DFT results

Q: What does PBE+D3(BJ) give for GaAl2B3N6 (space group Cm) (uniaxial [010] strain of +1.5%)?
A: The a-axis lattice constant is 11.00 Å, the lattice parameter b is 2.747 Å, the lattice parameter c is 8.461 Å, the D_calc is 3.694 g/cm³, the average nearest-neighbour interatomic distance is 1.616 Å and the minimum distance from B to its nearest neighbors is 1.446 Å.

Task: estimate the DFT (r2SCAN) result for CuAu-I ordered InGaAs2 (space group P-4m2) (-0.8% biaxial strain in the (001) plane).
Answer: a-axis lattice constant 4.121 Å, lattice parameter c 5.963 Å, D_calc 5.482 g/cm³, average nearest-neighbour interatomic distance 2.510 Å, minimum distance from In to its nearest neighbors 2.615 Å and maximum distance from In to its first-shell neighbors 2.615 Å

Q: What does DFT (LDA) give for GeSc2SeTe3 (space group Imm2) (uniaxial [010] strain of +3%)?
A: The a-axis lattice constant is 5.638 Å, the lattice parameter b is 5.907 Å, the lattice parameter c is 11.06 Å, the D_calc is 5.631 g/cm³, the average nearest-neighbour interatomic distance is 2.729 Å and the minimum distance from Ge to its nearest neighbors is 2.593 Å.

Task: estimate the DFT-PBE result for ZrTiSi2 (space group Pmmm) (at 12 GPa).
Answer: a-axis lattice constant 3.723 Å, lattice parameter b 3.831 Å, lattice parameter c 4.208 Å, D_calc 5.402 g/cm³, average nearest-neighbour interatomic distance 2.671 Å and minimum distance from Si to its nearest neighbors 2.671 Å

Q: What does DFT-PBE give for cubic lead hafnate (space group Pm-3m)?
A: The a-axis lattice constant is 4.153 Å, the D_calc is 10.06 g/cm³, the average nearest-neighbour interatomic distance is 2.248 Å, the minimum distance from O to its nearest neighbors is 2.076 Å and the maximum distance from O to its first-shell neighbors is 2.076 Å.

Task: estimate the DFT-PBE result for NaBaIn2GaP4 (space group P-42m) (uniaxial [001] strain of -3%).
Answer: a-axis lattice constant 6.566 Å, lattice parameter c 5.907 Å, D_calc 3.805 g/cm³, average nearest-neighbour interatomic distance 2.633 Å, minimum distance from Na to its nearest neighbors 2.566 Å and maximum distance from Na to its first-shell neighbors 2.566 Å

Task: estimate the DFT (r2SCAN) result for Cs3LuBr6 (space group Fm-3m) (at 0.5 gigapascals).
Answer: a-axis lattice constant 12.08 Å, D_calc 3.964 g/cm³, average nearest-neighbour interatomic distance 3.092 Å, minimum distance from Lu to its nearest neighbors 2.719 Å, maximum distance from Lu to its first-shell neighbors 2.719 Å and ΔV/V -3.232 %

Task: estimate the DFT-PBE result for CrMoN2 (space group P-3m1) (at 2 GPa) (remark: doubtful).
Answer: a-axis lattice constant 2.789 Å, lattice parameter c 5.391 Å, D_calc 8.048 g/cm³, average nearest-neighbour interatomic distance 2.069 Å, minimum distance from N to its nearest neighbors 2.037 Å and maximum distance from N to its first-shell neighbors 2.165 Å

Q: What does DFT (r2SCAN) give for Mg2Zn4S3Se3 (space group P3m1)?
A: The a-axis lattice constant is 3.959 Å, the lattice parameter c is 19.59 Å, the D_calc is 4.016 g/cm³ and the average nearest-neighbour interatomic distance is 2.405 Å.

Task: estimate the DFT-PBEsol result for β-Zr2N2S (at 3 gigapascals).
Answer: a-axis lattice constant 3.575 Å, lattice parameter c 12.62 Å, D_calc 5.763 g/cm³, average nearest-neighbour interatomic distance 2.243 Å, minimum distance from S to its nearest neighbors 2.774 Å and maximum distance from S to its first-shell neighbors 3.084 Å
As measured, Zr2N2S (P63/mmc) at ambient pressure has a = 3.602, c = 12.817 Å (powder, diffraction).

Task: estimate the DFT-PBEsol result for Ag3AsO3 (space group R3c).
Answer: a-axis lattice constant 8.004 Å, lattice parameter c 10.41 Å, D_calc 7.701 g/cm³ and average nearest-neighbour interatomic distance 1.977 Å

Q: What does DFT-PBEsol give for HfZrN2 (space group R3m)?
A: The a-axis lattice constant is 3.459 Å, the lattice parameter c is 16.97 Å, the D_calc is 8.434 g/cm³ and the average nearest-neighbour interatomic distance is 2.102 Å.

Q: What does DFT-PBE give for B20 RuGe (space group P213) (-2% biaxial strain in the (111) plane)?
A: The a-axis lattice constant is 4.846 Å, the D_calc is 10.15 g/cm³, the average nearest-neighbour interatomic distance is 2.456 Å, the minimum distance from Ru to its nearest neighbors is 2.449 Å, the maximum distance from Ru to its first-shell neighbors is 3.024 Å and the relative change in the (111) interplanar spacing is 1.356 %.
In experiments on unstrained RuGe (FeSi type, P213), a = 4.846 Å (x-ray diffraction).

Task: estimate the DFT (r2SCAN) result for tetrapalladium sulfide (Pd4S) (space group P-421c).
Answer: a-axis lattice constant 5.154 Å, lattice parameter c 5.626 Å, D_calc 10.17 g/cm³ and average nearest-neighbour interatomic distance 2.343 Å
In experiments on it, a = 5.115, c = 5.59 Å (tetragonal, Pd4Se type) and the density is 10.27 g/cm³ (single crystal, 298 K).

Task: estimate the DFT-PBEsol result for H2CdGeO4 (space group Pm) (under biaxial strain of -3% in the (001) plane).
Answer: a-axis lattice constant 4.438 Å, lattice parameter b 2.949 Å, lattice parameter c 5.259 Å, D_calc 6.059 g/cm³, average nearest-neighbour interatomic distance 1.393 Å and minimum distance from H to its nearest neighbors 1.096 Å

Q: What does PBE+U give for LiFe5F12 (space group Cmmm)?
A: The a-axis lattice constant is 6.718 Å, the lattice parameter b is 6.800 Å and the lattice parameter c is 9.607 Å.